Computed values

Crystal & Space group & System & experiment & Functional & Remark & Result \\
\hline
BaO$_6$SrZr$_2$ & #25 & - & - & PBEsol & - & cell volume per atom 14.4 Å^3/atom \\
Co5Ge2Si3 & P4/mmm & at 2 GPa & - & PBEsol & - & relative change in volume ΔV/V$_0$ -0.964 % \\
NbO$_8$Ti$_3$ & #10 & -1.5% equibiaxial strain in (100) & - & PBE & - & calculated E$_{gap}$ 0.00 eV \\
Ba$_2$MoO$_6$Ti & #123 & - & - & PBE & - & unit cell dimension a 4.026 Å; c-axis lattice parameter 8.139 Å; density 6.477 g/cm^3; mean distance to the closest neighbouring atom 2.176 Å \\
Pb$_5$STe$_4$ & #139 & applied [001]–[100] shear of +3.38% & - & PBE & - & calculated smallest valence-to-conduction band gap at the same k-point 0.466 eV \\
HfTi3N2 & Pmn21 & - & - & PBEsol & - & DOS near E$_F$ (about ±0.4 eV) 0.507 states/eV per atom \\
NaCl-type gadolinium nitride & - & (001) plane strained biaxially by -4.5%, remaining dimensions unchanged & GdN (Fm-3m): band gap = 0.95 eV (film, 95 nm, optical absorption) & PBE & - & calculated E$_{gap}$ 0.00 eV \\
LiLa2RuO6 & P21/c & -1.5% biaxial strain in the (100) plane & unstrained LiLa2RuO6 (P21/c): ordered moment = 2.2 μB (for Ru, give or take 0.2, by neutron diffraction) & PBE & not the ground state & highest spin magnetic moment among all atomic sites 1.902 μB; strain energy E$_s$ 3.616 meV per atom; mean biaxial stress (tension positive) -2.816 GPa \\
AlBN$_2$ & #187 & - & - & HSE06 & - & calculated smallest valence-to-conduction band gap at the same k-point 3.669 eV \\
CdSe & Fm-3m & - & - & PBE & doubtful & DOS near E$_F$ (about ±0.2 eV) 0.183 states/eV per atom \\
FeAsS & P21/c & -2% biaxial strain in the (100) plane & unstrained FeAsS (P21/c): band gap = 0.78 eV & r2SCAN & - & calculated E$_{gap}$ 0.89 eV \\
ZrNbN2 & P4/mmm & +1% uniaxial strain along [001] & - & rev-vdW-DF2 & - & cell volume per atom 11.4 Å^3/atom \\
Fe2IrNi & P4/mmm & - & - & PBE & - & highest spin magnetic moment among all atomic sites 3.055 μB \\
O$_2$SnZn & #99 & - & - & HSE06@PBE & - & calculated E$_{gap}$ 2.23 eV \\
Ru2Ge & P63/mmc & at 4.5 GPa & - & BLYP & - & DOS near E$_F$ (about ±0.2 eV) 1.385 states/eV per atom; electron spin polarization in an energy window around E$_F$ -33.41 %; highest spin magnetic moment among all atomic sites 0.566 μB \\
aluminum nitride (AlN) & #225 & at 6 GPa & - & PW91 & - & electron effective mass 0.39 m0 \\
NbSi$_4$Ti$_2$V & #47 & (001) plane strained biaxially by +3%, remaining dimensions unchanged & - & PBEsol & - & DOS near E$_F$ (about ±0.2 eV) 0.615 states/eV per atom; strain energy E$_s$ 23.58 meV per atom; mean biaxial stress (tension positive) 8.430 GPa \\
Al$_5$Cu$_3$ & #6 & -2.4% equibiaxial strain in (001) & - & PBE & - & longest Al–neighbour distance in the first coordination sphere 3.045 Å; (001) out-of-plane strain 2.872 % \\
PtCu2 & I4/mmm & - & - & MACE-MPA-0 (machine-learned potential) & doubtful: it relaxed to a cell whose proportions differ from the given one's by over 8%; without LO-TO splitting & highest-frequency Γ mode without LO–TO splitting 211 1/cm \\
lead zirconate (PbZrO$_3$) & #87 & - & - & SevenNet-l3i5 (machine-learned potential) & - & heat of formation -2.40 eV per atom \\
zirconium silicate (ZrSiO$_4$) & #164 & - & ZrSiO4 (amorphous): band gap = 6.0 eV & HSE06@PBE & - & calculated E$_{gap}$ 5.54 eV \\
GeSi$_3$ & #8 & - & - & HSE06@PBE & - & calculated smallest valence-to-conduction band gap at the same k-point 1.237 eV \\
orthorhombic CaTiO3 & Pnma & +1% uniaxial strain along [001], other dimensions held & unstrained CaTiO3 (orthorhombic perovskite, Pnma): smallest direct gap = 3.5 eV (Gamma-Gamma, approximate) & r2SCAN & - & calculated smallest valence-to-conduction band gap at the same k-point 2.843 eV \\
O$_6$RuSr$_2$Ti & #87 & +0.5% equibiaxial strain in (001) & - & PBE & - & magnetization M 0.20 Bohr magnetons per atom \\
dimolybdenum nitride (Mo$_2$N) & #166 & - & Mo2N (I41/amd): volume = 11.76 Å³/atom (diffraction) & PBE & - & cell volume per atom 12.1 Å^3/atom \\
Ag$_2$CuSn & #31 & at 5 GPa & - & PBEsol & - & unit cell dimension a 4.561 Å; lattice parameter b 4.920 Å; c-axis lattice parameter 5.740 Å; density 10.26 g/cm^3; mean distance to the closest neighbouring atom 2.775 Å; d$_{min}$(Sn–first shell) 2.772 Å \\
HgMgZn$_2$ & #225 & constrained to the MgAuZn$_2$ lattice & - & PBEsol & - & DOS near E$_F$ (about ±0.2 eV) 0.282 states/eV per atom; avg. Fermi velocity v$_F$ 11.94 10⁵ m/s \\
molybdenum disulfide (MoS$_2$) & - & two-dimensional crystal, ε$_{xx}$ = +1%, other strain components zero, x ∥ shortest lattice vector & - & LDA & without LO-TO splitting & highest-frequency Γ mode without LO–TO splitting 476 1/cm \\
CsF$_6$RbSn & #156 & - & - & SevenNet-l3i5 (machine-learned potential) & - & cell volume per atom 19.5 Å^3/atom \\
Al$_3$Au$_2$Co$_2$In$_3$ & #6 & (001) plane strained biaxially by +2.4%, remaining dimensions unchanged & - & PBE & - & strain energy E$_s$ 13.20 meV per atom; mean biaxial stress (tension positive) 4.873 GPa \\
indium monotelluride (InTe) & #12 & +1.5% equibiaxial strain in (001) & - & PET-OMAD-S+D3(BJ) (machine-learned potential) & doubtful: it relaxed to a cell whose proportions differ from the given one's by over 8% & strain energy E$_s$ -0.394 meV per atom; mean biaxial stress (tension positive) 0.972 GPa \\
GaPb$_2$Pd$_3$ & #166 & - & - & PBE & - & density 11.42 g/cm^3; mean distance to the closest neighbouring atom 2.767 Å; unit cell dimension a 5.735 Å; c-axis lattice parameter 12.31 Å; mean Ga-site bond distance (CN = 6) 2.636 Å \\